Calculated properties

At the r2SCAN+D3(BJ) level, Mo2WVSe5Te3 (Pm) (at 6 GPa) shows a lattice constant a of 5.760 Å, a lattice constant b of 3.326 Å, a lattice constant c of 12.60 Å, a density of 8.282 g/cm³, a mean distance to the nearest neighbour of 2.526 Å and a shortest distance from V to its first shell of neighbours of 2.440 Å. At the PET-OMat-S (machine-learned potential) level, Ba2FeO6Ru (Fm-3m) (-1.5% uniaxial deformation along [111]) shows an energy relative to the unstrained cell of 2.155 meV/atom and a uniaxial stress, positive in tension of -3.560 GPa. According to GFN1-xTB (tight binding), MoNb10 (C2/m) (pressure: 2 GPa) has a volume of 18.4 Å³ per atom. At the HSE06+D3(BJ) level, Pt2Se6Ti (C2/m) (with the lattice vectors of SnPt2Se6) shows a calculated band gap of 0.62 eV. As measured, Ne (solid, Fm-3m) has a density of 1.434 g/cm³ (solid at melting point). According to HSE06+D3, Ne (Im-3m) (remark: doubtful: two programs disagree under rVV10) has a density of 1.848 g/cm³, a mean distance to the nearest neighbour of 2.866 Å, a lattice constant a of 3.310 Å and a mean distance from the Ne site to its 8 nearest neighbours of 2.866 Å. According to mBEEF, Al2CaTe4 (P-42m) (remark: doubtful) has a hole mass (harmonic mean over directions) of 0.964 m_e. At the PBEsol level, BiNa2S2ScSe2 (P2/m) shows a hole mass (harmonic mean over directions) of 0.398 m_e. In experiments on Br6Cs2Te (Fm-3m), the bulk modulus is 14 GPa (powder, synchrotron X-ray diffraction to 10.3 GPa in neon). According to CHGNet 0.3.0 (machine-learned potential), vacancy-ordered double perovskite Br6Cs2Te has a bulk modulus of 7 GPa. According to r2SCAN+D3(BJ), Al2MgO4 spinel (Fd-3m) (remark: doubtful: the k-mesh, or the interpolation on it, may be too coarse) has an onset of strong absorption (10 per μm) of 6.601 eV. At the HSE06 level, Al5As4In2P3 (R3m) shows a calculated band gap of 1.48 eV. Experimentally, S2Sn (CdI2 type, P-3m1) at ambient pressure has a smallest direct gap of 2.88 eV (single crystal, forbidden direct transitions, optical absorption). According to TM, S2Sn (R-3m) (pressure: 2 GPa) has a calculated smallest direct gap of 1.781 eV. According to PET-OMat-S (machine-learned potential), CdHgZn2S4 (C2) has a volume of 23.1 Å³ per atom. According to rev-vdW-DF2, Hf2ZrTiSe8 (P2) has a volume of 24.1 Å³ per atom. In the lab, C10H8 (P21/c) at ambient pressure shows a volume of 9.50 Å³/atom (80 K, diffraction). According to HSE06+D3(BJ), C10H8 (P21/c) (at 0.5 GPa) has a volume of 8.8 Å³ per atom. At the PBEsol level, Pb6SSeTe4 (Cm) shows a volume of 31.2 Å³ per atom. According to PBEsol, HgO8S2Sr (R-3) has a mean electron effective mass of 0.80 electron masses.